Simulation summary

AgGaSSe (C2, no. 5) (C2-type ordering) was studied in DFT (r2SCAN) (remark: doubtful: it includes the strain energy of another functional's geometry), where its energy relative to the I212121 order equals 3.662 meV/atom. PZT 50/50 (Pb2ZrTiO6) (Pmm2, no. 25) was studied in MACE-MPA-0 (machine-learned potential) (remark: doubtful: it relaxed to a cell whose proportions differ from the given one's by over 8%), where its shear modulus (Hill average) equals 24.02 GPa, its Young's modulus (Hill average) equals 64.01 GPa, its Poisson's ratio (Hill average) equals 0.332, its longitudinal speed of sound in a polycrystal equals 3.614 km/s, its transverse speed of sound in a polycrystal equals 1.811 km/s and its elastic Debye temperature equals 246.7 K. As measured, PbZr0.5Ti0.5O3 (alloy) has a shear modulus of 30 GPa (ceramic, sample possibly porous). LuNi2B2Si (I4/mmm, no. 139) was studied in DFT (PBEsol), where its density equals 7.697 g/cm³, its mean distance to the nearest neighbour equals 2.115 Å, its lattice constant a equals 3.888 Å, its lattice constant c equals 9.761 Å and its mean distance from the Si site to its 2 nearest neighbours equals 1.982 Å. Within DFT (PBEsol), WC-type NbN (P-6m2) (+1.5% biaxial strain in the (0001) plane) is found to have a volume of 11 Å³/atom. In the lab, unstrained NbN (P-6m2) shows a volume of 10.44 Å³/atom (diffraction). α-cobalt sulfate (FM) was studied in DFT (r2SCAN), where its largest spin moment on one atom equals 2.731 μB. Measurements on CoSO4 (CrVO4 type, Cmcm) find an ordered moment of 3.3 μB (for Co). In5P4As (Imm2, no. 44) was studied in DFT (PBE) (remark: doubtful: the gap is so narrow that the bands may be inverted), where its hole mass (harmonic mean over directions) equals 0.063 m_e. Within DFT (PBE), AlV (P-6m2, no. 187) is found to have a density of states within about 0.2 eV of the Fermi level of 0.690 states/eV per atom and a mean Fermi velocity of 3.663 10⁵ m/s. Within PET-OMat-S (machine-learned potential), TiTa2NbO8 (Immm, no. 71) (uniaxial strain ∥ [100]: +1%) is found to have a volume of 12 Å³/atom. TiV3O6 (R3, no. 146) (biaxial ε_∥ = -0.5%, (0001) plane) was studied in DFT (r2SCAN), where its calculated band gap equals 0.0 eV. WMnZn (Ama2) was studied in PET-OMat-S (machine-learned potential) (remark: without LO-TO splitting), where its highest zone-center phonon frequency equals 391 cm-1. double perovskite Ba2CaOsO6 (at a pressure of 12 GPa) was studied in DFT (PBE), where its volume equals 14 Å³/atom. Experimentally, Ba2CaOsO6 (Fm-3m) at ambient pressure has a volume of 14.60 Å³/atom (diffraction). Within DFT (PBEsol), SrTiO3 (P4mm) is found to have a formation energy of -3.3 eV/atom. In the lab, SrTiO3 (Pm-3m) shows a formation enthalpy of -1680.7 kJ/mol, or -3.4839 eV/atom (298 K). Within MACE-MPA-0 (machine-learned potential), sodium niobate (NaNbO3) (R3m, no. 160) is found to have a volume of 13 Å³/atom. Experimentally, NaNbO3 (Pbcm) has a volume of 11.89 Å³/atom (diffraction). Ga3InN4 (Amm2, no. 38) was studied in MACE-MPA-0 (machine-learned potential), where its formation energy equals -0.3 eV/atom. Within GFN1-xTB (tight binding), wurtzite gallium phosphide (P6_3mc, no. 186) (uniaxial strain ∥ [1-100]: +0.5%) is found to have an energy relative to the unstrained cell of 0.180 meV/atom and a uniaxial stress, positive in tension of 0.512 GPa. bismuth tungstate (Bi2WO6) (Cmce, no. 64) was studied in DFT (PBE) (remark: doubtful), where its hole mass (harmonic mean over directions) equals 1.879 m_e.